| Formula | Symmetry | Case | measured | Theory | Remark | Result |
|---|---|---|---|---|---|---|
| tetragonal Cu1 Ni6 O12 | I41/amd, no. 141 | - | - | DFT (r2SCAN) | - | calculated band gap 0.00 eV |
| tetragonal Au3 Pt1 | I4/mmm, no. 139 | - | - | DFT (r2SCAN) | - | density 19.30 g/cm³; energy above competing phases 28 meV/atom; cohesive energy 3.96 eV/atom; states at Fermi level 0.28 per eV per atom |
| triclinic Cd3 Mg1 P8 Si4 | P1, no. 1 | - | - | HSEsol | - | formation energy -0.32 eV per atom |
| orthorhombic Hf1 O4 Sn1 | Cmmm, no. 65 | - | - | hybrid DFT (HSE06) | - | calculated band gap 4.12 eV |
| monoclinic Bi5 In2 O12 | C2/m, no. 12 | - | - | DFT (r2SCAN) | - | formation energy -1.27 eV per atom |
| tetragonal As1 Cs1 Cu2 O4 | I-42d, no. 122 | - | - | r2SCAN+U | - | density 4.25 g/cm³; energy above competing phases 83 meV/atom |
| tetragonal H4 K2 Ni1 | I4/mmm, no. 139 | temperature: 300 | - | DFT (r2SCAN) | - | lattice thermal conductivity along c at 300 K by the Boltzmann equation in r2SCAN 3.89 W/(m K) |
| rhombohedral Al1 B2 O6 Sc1 | R-3, no. 148 | - | - | DFT (r2SCAN) | - | magnetic moment 0.00 μB per atom |
| monoclinic Hf1 Mg2 N6 Zr3 | C2, no. 5 | - | - | DFT (r2SCAN) | - | bulk modulus 222 GPa |
| double perovskite Sr2AlTaO6 | Fm-3m, no. 225 | temperature: 300 | - | Boltzmann equation in r2SCAN | - | mean lattice thermal conductivity at 300 K by the Boltzmann equation in r2SCAN 9.20 W/(m K); lattice thermal conductivity in its worst direction at 300 K by the Boltzmann equation in r2SCAN 9.20 W/(m K); ratio of the best direction's lattice thermal conductivity to the worst's at 300 K by the Boltzmann equation in r2SCAN 1.00; mean width of the phonons, as a share of their frequency, at 300 K by the Boltzmann equation in r2SCAN 1.85 %; share of the lattice thermal conductivity that is tunnelling between modes at 300 K by the Boltzmann equation in r2SCAN 7.86 % |
| orthorhombic Mo1 Nb2 O8 | Cmm2, no. 35 | - | - | DD-r2SCANH with spin-orbit coupling | - | calculated band gap 3.19 eV |
| cubic Tc1 Te1 V1 | F-43m, no. 216 | - | - | r2SCAN+rVV10 | - | bulk modulus 174 GPa |
| tetragonal Be1 Sb2 Si1(211) surface | I-42d, no. 122 | - | - | r2SCAN+rVV10 | may be polar | surface energy 1.01 J/m² |
| cubic Co1 Ni1 Ta1 Ti1 | F-43m, no. 216 | - | - | r2SCAN, at 300 K with vibrations | - | volume at 300 K with vibrations by r2SCAN 14.02 Å³ per atom |
| orthorhombic Ge2 Ni3 | Pnma, no. 62 | - | - | DFT (r2SCAN) | - | density 8.54 g/cm³; energy above competing phases -2 meV/atom; cohesive energy 4.61 eV/atom; states at Fermi level 0.56 per eV per atom |
| 2H-LiNbSe2 | P63/mmc | - | - | TASK | - | calculated excess of the least direct gap over the band gap in TASK 0.57 eV |
| GeBr4 | P-43m | - | - | hybrid DFT (HSE06) | - | calculated least direct gap 3.51 eV; calculated band gap with spin-orbit coupling 3.39 eV |
| La4Pt3 | R-3c | - | - | DFT (r2SCAN) | - | least plasma energy over polarisations 2.01 eV; ratio of the second-greatest to the greatest of the three principal plasma energies 0.95; share of sunlight that a flat surface absorbs 42 %; transmittance of daylight through a film 10 nm thick 42 %; plasmonic quality −ε1/ε2 at 350 nm 0.00; reflectance at 350 nm 41 % |
| tetragonal O4 Si1 W1 | I41/amd, no. 141 | - | - | r2SCAN+U | - | formation energy -2.23 eV per atom |
| tetragonal Mg1 O6 Te1 Ti1 | P42nm, no. 102 | temperature: 300 | - | Boltzmann equation in PET-MAD, on a structure that the potential relaxed and DFT didn't | - | mean lattice thermal conductivity at 300 K by the Boltzmann equation in a learned potential 13.51 W/(m K); lattice thermal conductivity in its best direction at 300 K by the Boltzmann equation in a learned potential 13.60 W/(m K); lattice thermal conductivity in its worst direction at 300 K by the Boltzmann equation in a learned potential 13.33 W/(m K); ratio of the best direction's lattice thermal conductivity to the worst's at 300 K by the Boltzmann equation in a learned potential 1.02; mean lattice thermal conductivity with one isotope of each element at 300 K by the Boltzmann equation in a learned potential 13.72 W/(m K); mean width of the phonons, as a share of their frequency, at 300 K by the Boltzmann equation in a learned potential 1.35 % |
| CrVO4 | C2/m | - | CrVO4 (Cmcm): highest zone-centre phonon 930 cm⁻¹ (powder, Raman spectroscopy) | r2SCAN+U | without LO-TO splitting | highest zone-center phonon 914 cm⁻¹ |
| orthorhombic C3 Ca6 N2 | Ibca, no. 73 | - | - | hybrid DFT (HSE06) | - | calculated band gap 1.19 eV |
| monoclinic C1 Y1(111) surface | C2/m, no. 12 | - | - | r2SCAN+rVV10 | - | surface energy 1.06 J/m² |
| cubic Ag1 Li2 Sb1(111) surface | F-43m, no. 216 | - | - | r2SCAN+rVV10 | may be polar | surface energy 0.73 J/m² |
| CuAu3Ga2Al2Te8 | P2 | - | - | DFT (r2SCAN) | - | lattice thermal conductivity along a at 300 K by the Boltzmann equation in r2SCAN 0.41 W/(m K); lattice thermal conductivity along b at 300 K by the Boltzmann equation in r2SCAN 0.37 W/(m K); lattice thermal conductivity along c at 300 K by the Boltzmann equation in r2SCAN 0.42 W/(m K); free path beyond which half of the heat is carried at 300 K by the Boltzmann equation in r2SCAN 5.9 nm; mean lattice thermal conductivity with one isotope of each element at 300 K by the Boltzmann equation in r2SCAN 0.40 W/(m K); share of the heat-carrying phonons' scattering that is by four-phonon collisions at 300 K by the Boltzmann equation in r2SCAN 28.3 % |
| triclinic Cs6 Ge2 Pd1 S8 | P-1, no. 2 | - | - | hybrid DFT (HSE06) | - | calculated least direct gap 3.00 eV; calculated band gap with spin-orbit coupling 2.94 eV |
| Rb3ReO5 | P21 | - | - | DFT (r2SCAN) | - | bulk modulus 27 GPa |
| monoclinic S2 Se6 | P21/c, no. 14 | - | - | DFT (r2SCAN) | - | volume 31.9 Å³ per atom |
| orthorhombic Li2 O3 Ti1 | Immm, no. 71 | - | - | hybrid DFT (HSE06) | - | calculated band gap 3.74 eV |
| orthorhombic Al1 Be1 Cr1 Se4 | Imma, no. 74 | - | - | DFT (r2SCAN) | - | shear modulus 50 GPa; Young's modulus 125 GPa |
| KGeTaO5 | C2/c | - | - | DFT (r2SCAN) | - | magnetic moment 0.00 μB per atom |
| hexagonal N1 Nb2 Zn1 | P63/mmc, no. 194 | - | - | DFT (PBEsol) | - | formation energy -0.67 eV per atom |